Formula & Symmetry & Case & lab value & Method & Remark & Result \\
\hline
Ni$_{2}$Pt$_{7}$ & P$\bar{3}$1m, no. 162 & at a pressure of 5 GPa & - & r²SCAN+rVV10 & - & volume 14 Å³ per atom \\
W$_{5}$AlTa$_{4}$ & P4/mmm, no. 123 & (001) plane strained biaxially by +1% & - & HSE06 & - & density of states within about 0.2 eV of the Fermi level 0.571 states/eV per atom; energy relative to the unstrained cell 4.028 meV/atom; mean in-plane stress, positive in tension 3.995 GPa \\
Sr6Bi3IBr2 & C2/m & +4.5% biaxial strain in the (001) plane & - & MACE-MPA-0 (machine-learned potential) & without LO-TO splitting & top optical phonon 112 cm⁻¹ \\
K7TaO6 & R3 & - & - & r²SCAN+D3(BJ) & - & theoretical smallest direct gap 2.590 eV \\
ordered Ba$_{0.75}$Ca$_{0.25}$Si$_{2}$ & R32, no. 155 & - & - & HSE06 & doubtful: the gap is so narrow that the bands may be inverted & hole mass (harmonic mean over directions) 0.303 m_e \\
AuIrBa$_{2}$N & P4/mmm, no. 123 & - & - & HSE06 & - & energy of formation -0.7 eV per atom \\
ZnSc$_{2}$Hf$_{3}$ & P4/mmm, no. 123 & - & - & PBEsol & - & volume 21 Å³ per atom \\
ordered Si$_{0.5}$Ge$_{0.5}$ & P3m1, no. 156 & (0001) plane strained biaxially by +4.5%, remaining dimensions unchanged & Si0.5Ge0.5 (diamond-type random alloy, Fd-3m): highest zone-centre phonon 490 cm⁻¹ (film, 300 K, Raman scattering) & GFN1-xTB (tight binding) & without LO-TO splitting & top optical phonon 295 cm⁻¹ \\
In$_{2}$Sr$_{2}$O$_{2}$Te$_{3}$ & C2/m, no. 12 & - & - & HSE06 & - & lowest optical phonon at the zone centre (negative if imaginary) 25.72 cm⁻¹ \\
Cu$_{2}$LaSi$_{3}$ & P6/mmm, no. 191 & - & - & LDA & without LO-TO splitting & top optical phonon 360 cm⁻¹ \\
Bi$_{2}$Pt$_{2}$Pd & R$\bar{3}$m, no. 166 & (0001) plane strained biaxially by -2% & - & HSE06 & - & density of states within about 0.2 eV of the Fermi level 0.342 states/eV per atom; energy relative to the unstrained cell 8.942 meV/atom; mean in-plane stress, positive in tension -3.537 GPa \\
triclinic In$_{2}$AlGaSe$_{4}$ & P1 & biaxially strained by -1.6% in the (001) plane & - & sX-LDA & - & theoretical band gap 0.3 eV \\